Simulation summary

crystal  space group  case  method  remark  result  observed
wolframite-type ScNbO4  P2/c  -2% uniaxial strain along [001]  HSE  -  computed band gap 5.22 eV  unstrained ScNbO4 (monoclinic wolframite-type, P2/c): band gap 4.8 eV (powder, UV-vis diffuse reflectance)
SrMg₂Pd  R3m, #160  -  GGA-PBEsol  -  ΔE_f -0.33 eV/atom  -
MgGeSe2  R-3m  -  GGA-PBEsol  -  density 4.979 g/cm^3; mean nearest-neighbour distance 2.756 Å; a-axis length 3.926 Å; c-axis lattice parameter 19.11 Å; mean distance d_avg of the 6 nearest atoms from the Se site 2.770 Å  -
YSc2Ni3  P4/mmm  -  rev-vdW-DF2  -  ΔE_f -0.49 eV/atom  -
Mn₂CoZn  P4mm, #99  -  HSE  without LO-TO splitting  top zone-centre optical mode 227 cm-1  -
Ti2Ni3  C2/m  -  SOGGA11  -  density of states within about 0.4 eV of the Fermi energy 0.989 states/eV per atom  -
ordered In₀.₅Al₀.₅  Cmcm, #63  -  HSE  -  average Fermi velocity 11.75 10⁵ m/s  -
ordered Ba₀.₂₅Ca₀.₇₅Se  P4/mmm, #123  external pressure of 8 GPa  r²SCAN  -  a-axis length 4.184 Å; c-axis lattice parameter 11.72 Å; density 4.642 g/cm^3; mean nearest-neighbour distance 2.856 Å; shortest Ba–neighbor distance in the first coordination shell 2.959 Å; longest center-to-vertex distance in the Ba coordination polyhedron 3.067 Å  -